DFT results

Calculations on alpha-As₂Te₃ (#12) with M06-2X yield a calculated lowest direct bandgap of 2.579 eV. When it is measured, the band gap is 0.43 eV. Calculations on Ag2CdSiSe3Te (Cm) (at 0.5 GPa) with HSE06 hybrid DFT yield a calculated lowest direct bandgap of 1.298 eV and an orientationally averaged effective hole mass (harmonic average) of 0.811 m_0.